Computed values

| crystal | space group | system | theory | bulk modulus [GPa] | expt. |
|---|---|---|---|---|---|
| Pt12(BF4)(PO4)(SO4)10 | P2 | - | r²SCAN | 35 | - |
| TaReC | P4/nmm | - | r²SCAN | 350 | - |
| K2MnH4 | Pnma | - | r²SCAN | 16 | - |
| monoclinic Fe<sub>2</sub>InO<sub>4</sub> | Cm | - | r2SCAN+U | 165 | - |
| Fe<sub>2</sub>AlB<sub>2</sub> MAB phase | - | - | GGA-PBEsol | 216 | bulk modulus 162.4 GPa (298 K, mechanical resonance) |
| rhombohedral Cs<sub>4</sub>CI<sub>3</sub> | R-3m | - | r²SCAN | 10 | - |
| orthorhombic KCdAs | Pnma | - | r²SCAN | 39 | - |
| monoclinic NiMn<sub>2</sub>O<sub>4</sub> | P2/m | - | r2SCAN+U | 143 | NiMn2O4 (Fd-3m): bulk modulus 206 GPa |
| monoclinic ZnBe<sub>2</sub>Si<sub>3</sub>N<sub>6</sub> | Pm | - | r²SCAN | 230 | - |
| GaGe2As | R3m | - | r²SCAN | 71 | - |
| tetragonal MoFe<sub>3</sub>Al<sub>6</sub>Si<sub>2</sub> | P4/mmm | - | r²SCAN | 141 | - |
| pyrochlore Mn<sub>2</sub>In<sub>2</sub>O<sub>7</sub> | - | - | r2SCAN+U | 219 | bulk modulus 240 GPa (powder, high-pressure X-ray diffraction) |
| Ruddlesden-Popper Sr<sub>2</sub>TiO<sub>4</sub> | - | - | r²SCAN | 139 | - |
| hexagonal Cr<sub>3</sub>VS<sub>8</sub> | P6<sub>3</sub>/mmc | - | r²SCAN | 31 | - |
| RbBaLuTeO6 | F-43m | - | r²SCAN | 143 | - |
| tetragonal YFeGe | P4/nmm | - | r²SCAN | 95 | - |
| Sb3SeS3 | P-1 | - | r2SCAN+rVV10 | 17 | - |
| orthorhombic Mn<sub>2</sub>MoF<sub>7</sub> | C222<sub>1</sub> | - | r2SCAN+U | 70 | - |
| Hf2Os5Al3 | R-3m | no spin | r²SCAN | 241 | - |
| rhombohedral MgZnBe<sub>4</sub>N<sub>4</sub> | R3m | - | r²SCAN | 194 | - |
| triclinic Na<sub>15</sub>Sn<sub>4</sub>ReO<sub>18</sub>F<sub>2</sub> | P-1 | - | r2SCAN+rVV10 | 78 | - |
| kaliochalcite (KCu<sub>2</sub>H<sub>3</sub>S<sub>2</sub>O<sub>10</sub>) | - | - | r²SCAN | 55 | - |
| orthorhombic B<sub>2</sub>O<sub>3</sub> | Cmcm | - | r2SCAN+rVV10 | 60 | B2O3 (Cmc21): bulk modulus 169.9 GPa (XRD equation of state) |
| Chevrel phase InMo<sub>6</sub>Se<sub>8</sub> | - | - | r²SCAN | 38 | - |